Calculated properties

crystal & symmetry & case & functional & remark & atomic volume [Å^3/atom] & measured \\
\hline
Mo2Ag2NiAl3 & P4mm & - & PET-OMat-S (machine-learned potential) & - & 15.3 & - \\
AgLi2IrH6 & P-3m1 & +0.5% biaxial strain in the (0001) plane & HSE06 & - & 10.9 & - \\
MoCu & Pmma, orthorhombic & - & SevenNet-0 (machine-learned potential) & - & 13.7 & - \\
KNi$_{2}$Se$_{2}$ & I4/mmm, tetragonal & - & HSE06 & doubtful: it relaxed to a cell whose proportions differ from the given one's by over 8% & 20.5 & volume = 20.49 Å³/atom (diffraction) \\
Ca$_{2}$ZrPdO$_{6}$ & Fm$\bar{3}$m, cubic & - & r2SCAN & - & 12.6 & - \\
MnGa4 & Im-3m & +2% biaxial strain in the (110) plane & r2SCAN & not the ground state & 17.6 & - \\
ordered CdS$_{0.4}$Se$_{0.4}$Te$_{0.2}$ & C2/m, monoclinic & - & PBEsol & - & 22.2 & - \\
Ga6AsSb5 & Pmm2 & - & PBEsol & - & 27.6 & - \\